First-principles data

According to PBEsol, CsCl-type AuY (remark: doubtful) has an electron-phonon coupling strength λ of 0.627 and an electron MFP at 300 K of 4.434 nm.
In experiments on GaRu (Pm-3m), the formation enthalpy is -70.8 kJ/mol (give or take 0.024, by direct synthesis calorimetry). According to r2SCAN, CsCl-type GaRu has a formation energy per atom of -0.32 eV/atom.
At the PET-OMAD-S (machine-learned potential) level, ordered CaSe0.75S0.25 (space group Pm-3m) shows a bulk modulus K of 52 GPa.
At the PET-MAD-S 1.6 (machine-learned potential) level, Al2IrNb (space group P4/mmm) shows a formation energy per atom of -0.58 eV/atom.
Experimentally, unstrained CdTe (F-43m) has a hole mass of 0.63 m_e. According to PBE, zinc blende cadmium telluride (under biaxial strain of -1.2% in the (001) plane) has a directional harmonic mean hole mass ⟨1/m_h*⟩⁻¹ of 0.132 m₀, an E_strained − E_unstrained of 1.235 meV per atom and an average in-plane stress (σ_xx + σ_yy)/2 (tensile > 0) of -0.456 GPa.
According to PET-OMat-S (machine-learned potential), BrCa2P (space group R-3m) has a second-order elastic constant C44 of 16.29 GPa, a Poisson's ratio ν_H in the Hill approximation of 0.244, an aggregate compressional wave velocity V_P of 4.607 km/s, an aggregate shear-wave velocity V_S of 2.679 km/s and a Debye temperature derived from elastic moduli of 293.1 K.
According to vdW-DF-C09, rock salt barium selenide (space group Fm-3m) (-1.5% strain along the [110] axis, no transverse cell relaxation) (remark: doubtful) has a CBM effective mass of 0.36 m₀.
According to r2SCAN, IrRuTiW (space group P4mm) (keeping the TiWRuCu lattice) has a mean nearest-neighbour (NN) spacing of 2.530 Å and a mean distance d_avg of the 14 nearest atoms from the Ir site of 2.841 Å.